| Formula | Space group | Case | Theory | Remark | Result | measured |
|---|---|---|---|---|---|---|
| Ba1 Hf2 O6 Sr1 | Fm-3m | - | GGA-PBE | - | atomic volume 15 Å³ per atom | - |
| TiO2-II | - | - | r²SCAN | - | calculated energy band gap 3.0 eV | TiO2 (Pbcn): optical gap = 3.18 eV (nanostructure, roughly, taken as an indirect gap, at an unstated temperature, by EELS and diffuse reflectance, on a nanocrystalline powder) |
| 2H-BaMnO3 | P63/mmc | - | GGA-PBEsol | not the ground state | heat of formation -2.4 eV atom⁻¹ | - |
| Ga2 Pt2 Y1 | I4/mmm | -1.5% biaxial strain in the (110) plane | PET-OMAD-S (machine-learned potential) | - | atomic volume 17 Å³ per atom | - |
| As2 In4 P1 Sb1 | Pm | -0.75% biaxial strain in the (001) plane | MACE-MPA-0 (machine-learned potential) | - | atomic volume 30 Å³ per atom | - |
| ordered AlP0.5As0.5 | P-4m2 | - | PBE0 | - | calculated energy band gap 2.8 eV | - |
| C1 Hf2 N2 Ti1 | I4mm | - | MACE-MPA-0 (machine-learned potential) | - | heat of formation -1.6 eV atom⁻¹ | - |
| ordered Ta0.5Nb0.5N | P-62m | - | SevenNet-0 (machine-learned potential) | without LO-TO splitting | highest phonon wavenumber at q = 0 (without LO–TO splitting) 603 1/cm | - |
| Ba2 O6 Sn1 Ti1 | P4/mmm | -2% biaxial strain in the (110) plane | r²SCAN | - | strain energy Es 12.48 meV/atom; mean in-plane stress σ∥ (positive = tensile) -7.389 GPa | - |
| Ge2 Nb1 Si2 Ti1 | F222 | +2% uniaxial strain along [010] | GGA-PBEsol | - | atomic volume 15 Å³ per atom | - |
| C5 Ge1 Si5 Sn1 | Pm | - | SevenNet-l3i5 (machine-learned potential) | - | atomic volume 13 Å³ per atom | - |
| Ir1 Ni3 Si8 | R-3m | +2.4% biaxial strain in the (0001) plane | rev-vdW-DF2 | - | calculated energy band gap 0.0 eV | - |